RbAgF2 in R-3m, no. 166; DFT-PBEsol; electron effective mass 0.95 m₀
W2IrRu in P4/mmm; HSEsol; mean density of states in a window of roughly ±0.2 eV centred on EF 0.541 states/eV per atom; Fermi-surface average of vF 7.431 10⁵ m/s; G_VRH 184.8 GPa; Young's modulus E in the Hill approximation 476.2 GPa; elastic stiffness c11 715.6 GPa; elastic stiffness c12 129.6 GPa
Ga2Al3P3Bi2 in Imm2, no. 44; DFT (r2SCAN); average volume per atom 24 Å³ per atom
PdPtS2 in I4122, no. 98; DFT (LDA); average volume per atom 18 Å³ per atom
Na2SnAs2 in P-3m1, no. 164; DFT-PBEsol; lowest q = 0 optical phonon frequency ν_opt (minus sign if imaginary) 90.69 cm-1
Sc2NbZn in P4/mmm, no. 123, -3.6% biaxial strain in the (100) plane, other dimensions held; hybrid DFT (HSE06) (remark: without LO-TO splitting); ω_max(Γ) 258 cm-1
Pd3PtSn4 in Pm, no. 6; hybrid DFT (HSE06); mean density of states in a window of roughly ±0.2 eV centred on EF 0.222 states/eV per atom
MgCd3SSe3 in R3m, no. 160, +2% biaxial strain in the (0001) plane; DFT (r2SCAN) (remark: without LO-TO splitting); ω_max(Γ) 300 cm-1
RhIr2Al4 in R-3m, no. 166; r2SCAN+SOC; average volume per atom 15 Å³ per atom
HgGa4P4Se in R3m, no. 160; MS0 (remark: doubtful: the differences between the cells may be largely numerical noise or rounding); calculated minimum direct energy gap 1.163 eV
Fe2CuAl3 in P4/mmm, no. 123; PBEsol+DMFT; largest local d moment surviving at long times in the paramagnet 0.336 μ_B; largest unscreened (instantaneous) d-shell local moment 1.639 μ_B; m*/m_band 1.449
NaLiAgP in F-43m, no. 216; DFT-PBEsol; ΔEf -0.3 eV per atom
InGaN2 in P-4m2; GLLB-SC; calculated minimum direct energy gap 1.024 eV; vs measured: In0.5Ga0.5N (alloy, wurtzite, P63mc): band gap = 1.75 eV (film, 295 K, optical absorption)
Be2SrAs2 in P-3m1, no. 164; SOGGA; bulk elastic modulus 72 GPa
ordered HgS0.5Se0.5 in P-4m2, no. 115; HSE12; calculated minimum direct energy gap 0.307 eV
Sn2C9Si in P3m1; DFT-PBEsol; average volume per atom 10 Å³ per atom
Y3PdLiAg in I4/mmm, no. 139; DFT-PBEsol; polycrystalline P-wave velocity 4.174 km s⁻¹; polycrystalline transverse sound velocity 2.222 km s⁻¹; ΘD (elastic) 262.0 K
KCdSb in P63/mmc, no. 194; mBJ; calculated band gap Eg 0.8 eV
NaLiBe2Sb2 in P-3m1, no. 164, +3.6% uniaxial strain along [11-20]; evGW0@r2SCAN; calculated band gap Eg 1.3 eV
WSnSSe3 in Pmn21, no. 31; DFT (LDA) (remark: doubtful: it includes the strain energy of another functional's geometry); ΔEf -0.3 eV per atom
KAl2NbO6 in C2/m, no. 12; DD-RSH-CAM; calculated band gap Eg 6.7 eV
SrTe in P63/mmc, no. 194, at 1.5 GPa; hybrid DFT (HSE06); calculated minimum direct energy gap 2.818 eV; vs measured: SrTe (Fm-3m) at ambient pressure: smallest direct gap = 3.6 eV (optical spectroscopy)
NaMgVO4 in Cmcm, no. 63; PET-OMAD-S (machine-learned potential); G_VRH 46.13 GPa; Young's modulus E in the Hill approximation 118.2 GPa; Poisson's ratio (Hill) 0.281; polycrystalline P-wave velocity 6.839 km s⁻¹; polycrystalline transverse sound velocity 3.776 km s⁻¹; ΘD (elastic) 548.8 K
Al2Si2AsP in Cm, no. 8; SOGGA; orientationally averaged effective hole mass (harmonic average) 0.260 m₀